First-principles data

crystal & space group & system & method & remark & result & measured \\
\hline
Al2BP2As & I-4m2 & (100) surface, 3.6 Å film & GGA-PBEsol & - & calculated smallest valence-to-conduction band gap at the same k-point 1.488 eV & - \\
PbClI & P4/nmm & (100) surface, 9.5 Å film & LDA & - & calculated smallest valence-to-conduction band gap at the same k-point 2.521 eV & - \\
PbSe2 & I4/mcm & (100) surface, 6.4 Å film & HISS+SOC & - & calculated smallest valence-to-conduction band gap at the same k-point 0.647 eV & - \\
PbHfO3 & C2/m & (110) surface, 7.5 Å film & r2SCAN+rVV10 & - & calculated smallest valence-to-conduction band gap at the same k-point 3.466 eV & bulk PbHfO3 (perovskite, Pbam): band gap = 3.4 eV (optical measurement) \\
Mg2Zn3Se4Te & R3m & (11-20) surface, 6.2 Å film & WC & - & calculated smallest valence-to-conduction band gap at the same k-point 2.353 eV & - \\
(010) Cu2SnS3 surface & Imm2, No. 44 & 17.1-Å-thick slab & HSE & - & calculated smallest valence-to-conduction band gap at the same k-point 0.718 eV & - \\
(11-20) TlO3Cl surface & R3m, No. 160 & 6.0-Å-thick slab & GW (G0W0 from r2SCAN) & - & calculated smallest valence-to-conduction band gap at the same k-point 7.711 eV & - \\
(100) KHBr2 surface & I4/mcm, No. 140 & 14.5-Å-thick slab & TASK & doubtful: the result may have an error that comes from the set-up or the analysis & calculated smallest valence-to-conduction band gap at the same k-point 7.082 eV & - \\
(010) RbLiCd3O4 surface & Cm, No. 8 & 5.5-Å-thick slab & GGA-PBEsol & - & calculated smallest valence-to-conduction band gap at the same k-point 0.909 eV & - \\
(101) BaMgPF surface & P4/nmm, No. 129 & 7.8-Å-thick slab & vdW-DF-C09 & - & calculated smallest valence-to-conduction band gap at the same k-point 1.839 eV & - \\
In6TeS2Se3 & Cm & - & HSE06+D3(BJ) & - & calculated smallest valence-to-conduction band gap at the same k-point 1.261 eV; hole effective mass mh* harmonically averaged over directions 0.286 m0 & - \\
(100) ScAsTe surface & P4/nmm, No. 129 & 3.9-Å-thick slab & LDA & doubtful: the gap is so narrow that the bands may be crossed or inverted & calculated smallest valence-to-conduction band gap at the same k-point 0.162 eV & - \\